{"compound": "ZrS3 (zirconium trisulfide)", "space_group": "P2_1/m, no. 11", "method": "MACE-MPA-0+D3(BJ) (machine-learned potential)", "remark": "without LO-TO splitting", "highest optical phonon frequency at Γ [cm⁻¹]": 491, "experiment": "highest zone-centre phonon = 525 cm⁻¹ (Raman)"}
{"compound": "HfNb2Si6", "space_group": "C222", "method": "PET-OMat-S (machine-learned potential)", "remark": "without LO-TO splitting", "highest optical phonon frequency at Γ [cm⁻¹]": 381}
{"compound": "CsAuCaTe2", "space_group": "Cmme, no. 67", "method": "PBEsol", "remark": "without LO-TO splitting", "highest optical phonon frequency at Γ [cm⁻¹]": 234}
{"compound": "ZrSn3O8", "space_group": "Pmmm, no. 47", "method": "PBEsol", "remark": "without LO-TO splitting", "highest optical phonon frequency at Γ [cm⁻¹]": 752}
{"compound": "Zr2Ge", "space_group": "I4/mcm, no. 140", "method": "HSE06", "remark": "without LO-TO splitting", "highest optical phonon frequency at Γ [cm⁻¹]": 261}
{"compound": "Cs2RbAsF6", "space_group": "Fm-3m, no. 225", "system": "+1.6% strain along [110], no Poisson relaxation", "method": "r2SCAN", "remark": "without LO-TO splitting", "highest optical phonon frequency at Γ [cm⁻¹]": 473}
{"compound": "Ta6C5", "space_group": "C2/m, no. 12", "system": "(001)-plane biaxial strain: +2%, cell clamped out of plane", "method": "PBEsol", "remark": "without LO-TO splitting", "highest optical phonon frequency at Γ [cm⁻¹]": 722}
{"compound": "Cu10SnGe", "space_group": "C2/m", "system": "at 1.5 GPa", "method": "PET-OMat-S (machine-learned potential)", "remark": "without LO-TO splitting", "highest optical phonon frequency at Γ [cm⁻¹]": 237}
{"compound": "MgIn2GeN4", "space_group": "I-42m, no. 121", "method": "PET-MAD-S 1.6+D3(BJ) (machine-learned potential)", "remark": "without LO-TO splitting", "highest optical phonon frequency at Γ [cm⁻¹]": 694}
{"compound": "beta-arsenic telluride", "space_group": "R-3m, no. 166", "system": "ε_biax = +0.8% in the (0001) plane", "method": "BEEF-vdW", "remark": "without LO-TO splitting", "highest optical phonon frequency at Γ [cm⁻¹]": 189, "experiment": "unstrained As2Te3 (R-3m): highest zone-centre phonon = 198.3 cm⁻¹ (powder, 295 K, Raman scattering)"}
{"compound": "BiInO3 (bismuth indate)", "space_group": "Pna2_1, no. 33", "method": "PET-OMat-S (machine-learned potential)", "remark": "without LO-TO splitting", "highest optical phonon frequency at Γ [cm⁻¹]": 549}
{"compound": "Pt5Zn", "space_group": "Cmmm", "method": "HSE06", "remark": "without LO-TO splitting", "highest optical phonon frequency at Γ [cm⁻¹]": 196}
{"compound": "Zn2Hg2SSe3", "space_group": "P3m1, no. 156", "method": "PBEsol", "remark": "without LO-TO splitting", "highest optical phonon frequency at Γ [cm⁻¹]": 304}
{"compound": "KNa2Au3SbP", "space_group": "R3m, no. 160", "method": "PBEsol", "remark": "without LO-TO splitting", "highest optical phonon frequency at Γ [cm⁻¹]": 330}
{"compound": "MgTiGa2", "space_group": "P4/mmm, no. 123", "system": "uniaxial strain ∥ [001]: +0.8%", "method": "PET-OMAD-S (machine-learned potential)", "remark": "without LO-TO splitting", "highest optical phonon frequency at Γ [cm⁻¹]": 310}
{"compound": "Ni2CuSn", "space_group": "I4/mmm, no. 139", "system": "ε_biax = -1% in the (001) plane", "method": "HSE06", "remark": "doubtful: it relaxed to a cell whose proportions differ from the given one's by over 8%; without LO-TO splitting", "highest optical phonon frequency at Γ [cm⁻¹]": 239}
{"compound": "GaAuBi2", "space_group": "R3m, no. 160", "system": "under 1.5 GPa", "method": "PET-MAD-S 1.6 (machine-learned potential)", "remark": "without LO-TO splitting", "highest optical phonon frequency at Γ [cm⁻¹]": 184}
{"compound": "Cu2InGaSe2S2", "space_group": "Fmm2, no. 42", "system": "uniaxial strain ∥ [010]: -2.25%", "method": "PBEsol", "remark": "without LO-TO splitting", "highest optical phonon frequency at Γ [cm⁻¹]": 325}
{"compound": "Co2NiAl", "space_group": "P4/mmm, no. 123", "system": "uniaxial strain ∥ [110]: -2%", "method": "HSE06", "remark": "without LO-TO splitting", "highest optical phonon frequency at Γ [cm⁻¹]": 349}
{"compound": "HfTiCN", "space_group": "Pmn2_1, no. 31", "method": "PBEsol", "remark": "without LO-TO splitting", "highest optical phonon frequency at Γ [cm⁻¹]": 688}
{"compound": "BaGa2H6", "space_group": "R3m, no. 160", "method": "rVV10", "remark": "without LO-TO splitting", "highest optical phonon frequency at Γ [cm⁻¹]": 1761}
{"compound": "KLiMgTe2", "space_group": "P3m1, no. 156", "method": "PBEsol", "remark": "without LO-TO splitting", "highest optical phonon frequency at Γ [cm⁻¹]": 311}
{"compound": "Tl2Pb2S3", "space_group": "C2/m, no. 12", "system": "ε_biax = +1% in the (001) plane", "method": "rVV10", "remark": "without LO-TO splitting", "highest optical phonon frequency at Γ [cm⁻¹]": 233}
{"compound": "Sc2SSeTe", "space_group": "P2_1/m, no. 11", "method": "r2SCAN+D3(BJ)", "remark": "without LO-TO splitting", "highest optical phonon frequency at Γ [cm⁻¹]": 333}